Computed values

Calculations on Ge₃PtS₂Se₂ (#44) with optB88-vdW yield a cell volume per atom of 20.7 Å3/atom.
With PBEsol, we obtain for C₂Na₂Pd (#164) a cell volume per atom of 17.9 Å3/atom.
Calculations on Si-II with PET-OMat-S (machine-learned potential) yield a cell volume per atom of 15.3 Å3/atom. In experiments on Si (Fd-3m), the volume is 20.02 Å³/atom (300 K, diffraction).
With MACE-MPA-0 (machine-learned potential), we obtain for δ1-MoN a cell volume per atom of 9.9 Å3/atom. As measured, MoN (P63mc) has a volume of 10.01 Å³/atom (diffraction).
With PBE+D3(BJ), we obtain for 1T-S₂Sn (-1.6% biaxial strain in the (0001) plane) a cell volume per atom of 22.1 Å3/atom.
Calculations on ordered Hf₀.₂₅Zr₀.₅Ti₀.₂₅O₂ (#21) (+2.4% biaxial strain in the (001) plane) with PBEsol yield a cell volume per atom of 13.6 Å3/atom.
Calculations on ordered Cd₀.₅Zn₀.₅Se₀.₅Te₀.₅ (#160) (-2.4% biaxial strain in the (10-10) plane) with MACE-MPA-0 (machine-learned potential) yield a cell volume per atom of 29.3 Å3/atom.
With PBE, we obtain for BFe₉Ga₄La (#140) a cell volume per atom of 13.8 Å3/atom.
Calculations on tetragonal rutile O₂Sn with SevenNet-0 (machine-learned potential) yield a cell volume per atom of 12.6 Å3/atom. When it is measured, the volume is 11.92 Å³/atom (diffraction).
Calculations on K3Cl2I (P-6m2) with MACE-MPA-0 (machine-learned potential) yield a cell volume per atom of 36.7 Å3/atom.
Calculations on TlBiS2 (R-3m) with PBE yield a cell volume per atom of 28.1 Å3/atom. As measured, it has a volume of 26.59 Å³/atom (295 K, diffraction).
Calculations on ordered Ga₀.₈₇₅Al₀.₁₂₅As (#156) with PBEsol yield a cell volume per atom of 22.7 Å3/atom.
Calculations on ordered WSe₁.₅Te₀.₅ (#12) with rVV10 yield a cell volume per atom of 22.8 Å3/atom.
Calculations on ordered Hf₀.₂₅Zr₀.₂₅Ti₀.₅N (#12) with PBEsol yield a cell volume per atom of 10.5 Å3/atom.
Calculations on ordered Hf₀.₅Zr₀.₅GeO₄ (#82) (-1.5% uniaxial strain along [001]) with MACE-MPA-0 (machine-learned potential) yield a cell volume per atom of 10.6 Å3/atom.
With PET-OMAD-S (machine-learned potential), we obtain for AlO₆ScY₂ (#187) (at 1.5 GPa) a cell volume per atom of 12.4 Å3/atom.
Calculations on CSi₅ (#187) with PBEsol yield a cell volume per atom of 16.5 Å3/atom.
Calculations on β-N₄Si₃ (#176) (-0.8% biaxial strain in the (0001) plane) with GFN1-xTB (tight binding) yield a cell volume per atom of 11.2 Å3/atom. In the lab, unstrained N4Si3 (P63/m) shows a volume of 10.39 Å³/atom (150 K, diffraction).
With CHGNet 0.3.0 (machine-learned potential), we obtain for AuCuSn₂ (#156) (-3.6% biaxial strain in the (0001) plane) a cell volume per atom of 21.1 Å3/atom.
With GFN1-xTB (tight binding), we obtain for 3R-WS2 (R3m) (-1.5% biaxial strain in the (0001) plane) a cell volume per atom of 16.5 Å3/atom. When unstrained WS2 (R3m) is measured, the volume is 17.74 Å³/atom (diffraction).
Calculations on AlO₃Sc (#127) with PBEsol yield a cell volume per atom of 9.4 Å3/atom. Experimentally, AlO3Sc (Pnma) has a volume of 9.30 Å³/atom (diffraction).
Calculations on InGa6As7 (R3m) (-1.6% biaxial strain in the (11-20) plane) with PET-MAD-S 1.6+D3(BJ) (machine-learned potential) yield a cell volume per atom of 22.7 Å3/atom.
Calculations on ordered Si₂.₅Ge₀.₅C₂ (#156) (at 8 GPa) with MACE-MPA-0 (machine-learned potential) yield a cell volume per atom of 11.6 Å3/atom.
With PBEsol, we obtain for ZrTiO4 (Cm) (+3% biaxial strain in the (001) plane) a cell volume per atom of 13.6 Å3/atom.